At the EAM (force field) level, PtPb4 (P4/nbm) (at 4.5 GPa) shows a volume of 26.6 Å³ per atom. As measured, PtPb4 (P4/nbm) at ambient pressure has a volume of 26.55 Å³/atom (diffraction).

At the GGA-PBEsol level, CuAgTa2O6 (R32) shows a volume of 11.4 Å³ per atom.

According to DFT-LDA, cubic PbHfO3 (initialized in Pm-3m symmetry) has a volume of 13.6 Å³ per atom. When PbHfO3 (Pbam) is measured, the volume is 14.10 Å³/atom (100 K, diffraction).

At the r2SCAN+rVV10 level, S4 Sn1 W1 (P-6m2) shows a volume of 20.1 Å³ per atom.

At the PET-MAD-S 1.6 (machine-learned potential) level, ordered LiCl0.5Br0.5 (P3m1) shows a volume of 22.7 Å³ per atom.

At the PET-OMAD-S+D3(BJ) (machine-learned potential) level, Ga1 In1 O3 (Cm) shows a volume of 11.8 Å³ per atom. Experiment gives Ga1 In1 O3 (P63/mmc) a volume of 11.42 Å³/atom (diffraction).

According to optB88-vdW, Ni3 Pd2 Pt1 Si3 (Pm) (+2% (001) biaxial strain) has a volume of 13.5 Å³ per atom.

According to PBE+D3(BJ), W2SSe3 (P3m1) (+1.5% biaxial strain in the (0001) plane) has a volume of 19.7 Å³ per atom.

According to PET-OMat-S+D3(BJ) (machine-learned potential), ordered WS0.75Se1.25 (P3m1) (+2% (0001) biaxial strain) has a volume of 19.6 Å³ per atom.

According to r²SCAN, ordered HgTe0.5S0.5 (P4/mmm) has a volume of 25.0 Å³ per atom.

According to PET-OMat-S (machine-learned potential), Co1 Sn3 (P4_2/mnm) has a volume of 22.6 Å³ per atom.

At the r²SCAN level, B1 InSe shows a volume of 25.2 Å³ per atom.